* PdZr (#51): r2SCAN meta-GGA formation energy per atom -0.62 eV atom⁻¹; vs observed: PdZr (Cm): formation enthalpy -122.6 kJ/mol (high-temperature mixing calorimetry at 1400 K)